{"compound": "LuBi2O4Cl", "space_group": "P4/mmm", "method": "r²SCAN", "formation energy per atom [eV/atom]": -2.21}
{"compound": "1T-SnSe2", "space_group": "P-3m1", "method": "PBEsol+D3(BJ)", "formation energy per atom [eV/atom]": -0.38, "observed": "formation enthalpy -120 kJ/mol (298 K, thermochemical tables)"}
{"compound": "Ta2Pd", "space_group": "I4/mcm", "method": "GGA-PBEsol", "formation energy per atom [eV/atom]": -0.11}
{"compound": "Ba4TeSeH4", "space_group": "Cmmm", "method": "RPA@r2SCAN", "formation energy per atom [eV/atom]": -1.24}
{"compound": "AgBi2PO6", "space_group": "P2/m", "method": "HSE", "formation energy per atom [eV/atom]": -0.37}
{"compound": "Sr2Pt2Cd", "space_group": "Immm", "method": "SCAN", "remark": "doubtful: it includes the strain energy of another functional's geometry", "formation energy per atom [eV/atom]": -0.87}
{"compound": "Sc2Ge", "space_group": "P4/nmm", "method": "PET-MAD-S 1.6 (machine-learned potential)", "formation energy per atom [eV/atom]": -0.74}
{"compound": "CaAgCu4", "space_group": "F-43m", "method": "vdW-DF2", "remark": "doubtful: it includes the strain energy of another functional's geometry", "formation energy per atom [eV/atom]": -0.16}
{"compound": "Pb2C", "space_group": "I-4m2", "method": "MS2", "formation energy per atom [eV/atom]": 1.16}
{"compound": "MgHgSe2", "space_group": "I-42d", "method": "MACE-MPA-0 (machine-learned potential)", "formation energy per atom [eV/atom]": -0.73}
{"compound": "CsRbCdCa2O4", "space_group": "Cm", "method": "GGA-PBEsol", "formation energy per atom [eV/atom]": -1.81}
{"compound": "Lu2HfN3", "space_group": "P-3m1", "method": "PET-OMat-S (machine-learned potential)", "formation energy per atom [eV/atom]": -1.94}
{"compound": "Ba4AsI5", "space_group": "C2/m", "method": "GGA-PBEsol", "formation energy per atom [eV/atom]": -1.81}
{"compound": "ordered In0.75Al0.25As", "space_group": "R3m", "method": "MS-PBEl", "formation energy per atom [eV/atom]": -0.30}
{"compound": "Zr3SSe5", "space_group": "P3m1", "method": "r2SCAN+D3(BJ)", "formation energy per atom [eV/atom]": -1.63}
{"compound": "VRu2Si", "space_group": "P4/mmm", "method": "rSCAN", "remark": "doubtful: it includes the strain energy of another functional's geometry", "formation energy per atom [eV/atom]": -0.53}
{"compound": "ordered Ba0.5Ca1.5SnBi", "space_group": "Fmmm", "method": "r2SCAN+SOC", "remark": "doubtful: it includes the strain energy of another functional's geometry", "formation energy per atom [eV/atom]": -0.71}
{"compound": "ordered Hf0.5Ti2.5Fe2Ni", "space_group": "I4/mmm", "method": "PET-OMat-S (machine-learned potential)", "formation energy per atom [eV/atom]": -0.37}
{"compound": "CoNi5", "space_group": "P4/mmm", "method": "DFT-LDA", "remark": "doubtful: it includes the strain energy of another functional's geometry", "formation energy per atom [eV/atom]": 0.02}
{"compound": "Y3Sc2InN6", "space_group": "C2/m", "method": "OFR2", "remark": "doubtful: it includes the strain energy of another functional's geometry", "formation energy per atom [eV/atom]": -1.66}
{"compound": "Ac2Lu2Te3S3", "space_group": "Cm", "method": "PET-MAD-S 1.6 (machine-learned potential)", "formation energy per atom [eV/atom]": -2.05}
{"compound": "Zr2P2TeSe", "space_group": "Imm2", "method": "DFT-LDA", "remark": "doubtful: it includes the strain energy of another functional's geometry", "formation energy per atom [eV/atom]": -1.09}
{"compound": "Al3Au4Zn", "space_group": "P4/mmm", "method": "PET-MAD-S 1.6 (machine-learned potential)", "formation energy per atom [eV/atom]": -0.22}
{"compound": "ScZn2Sb", "space_group": "I4/mmm", "method": "GGA-PBEsol", "formation energy per atom [eV/atom]": -0.30}